First-principles data

Compound  Symmetry  System  experimental value  Method  Magnetic moment [μB per atom]
MnFePtNi₉  P4mm  -2.4% biaxial strain parallel to (110)  -  GGA-PBEsol  0.98
Fe3Ga  P63/mmc  on the lattice of Ru3Ga  -  GGA-PBE  1.77
Mn2TlS2  I4/mmm  -  -  GGA-PBEsol  0.27
Fe₁₁Ni  P6̄m2  with the lattice vectors of Ru₁₁Ni  -  r²SCAN  2.80
Cs₂KNi₂F₉  P6₃/mmc  -  -  r²SCAN  0.43
MoAg₆  Fm3̄m  -0.5% strain applied along the [111] axis  -  GGA-PBE  0.59
Cs₂KVF₆  R3̄m  -  -  r²SCAN  0.20
inverse Heusler Fe₂NiSi  -  -  saturation moment per atom 1.025 μB (inverse Heusler, Hg2CuTi type, SQUID magnetometry)  GGA-PBEsol  1.12